Formula; Symmetry; System; Functional; Remark; Result; experimental value
hexagonal CsBa₂PBr₂; #187; -; DFT-LDA; -; "isotropic shear modulus μ (Hill approximation) 12.91 GPa; Hill Young's modulus E_H 33.57 GPa; elastic constant C11 41.82 GPa; elastic constant C12 22.99 GPa; elastic constant C13 18.06 GPa"; -
monoclinic Gd₂Ni₅Si₄; #12; -; PBE+U; -; formation energy per atom -0.73 eV atom⁻¹; -
ZnTlAlO4; R3m; -; rVV10+U; -; electron band mass 0.21 m₀; -
NbOBrI; -; sheet, +0.75% biaxial strain in its plane; DFT (PBEsol); -; "E_strained − E_unstrained 0.994 meV per atom; mean normal membrane stress (tension positive) 0.665 N/m"; -
trigonal Ge₃Si₂C; #156; -1% equibiaxial strain in (0001); AM05; -; average volume per atom 18.1 Å³ per atom; -
hexagonal Ti₂CS; #194; -; revTPSS; -; average volume per atom 12.4 Å³ per atom; volume 12.49 Å³/atom (diffraction)
PbTiN2; P4/nmm; -; r2SCAN meta-GGA; doubtful; "minimum first-shell coordination distance d_min of Pb 2.417 Å; longest Pb–neighbour distance in the first coordination sphere 2.417 Å"; -
trigonal HfSnS₂Se₂; #156; uniaxially strained by -2.25% along [112̄0], zero transverse strain; rVV10; without LO-TO splitting; ω_max(Γ) 314 cm-1; -
L12 Fe₃Ge; -; -; DFT (PBEsol); -; average volume per atom 11.5 Å³ per atom; Fe3Ge (P63/mmc): volume 12.21 Å³/atom (diffraction)
rhombohedral TiNbO₄; #166; -; SevenNet-0 (machine-learned potential); -; average volume per atom 10.0 Å³ per atom; -
B6N5As; Cm; -; GFN1-xTB (tight binding); -; wavenumber of the lowest-lying optical phonon at the Brillouin zone centre (negative if imaginary) 200.2 cm-1; -
BiI; Fm-3m; -; optB88-vdW; -; "DOS near E_F (about ±0.2 eV) 0.845 states/eV per atom; ⟨v_F⟩ 10.20 10⁵ m/s"; -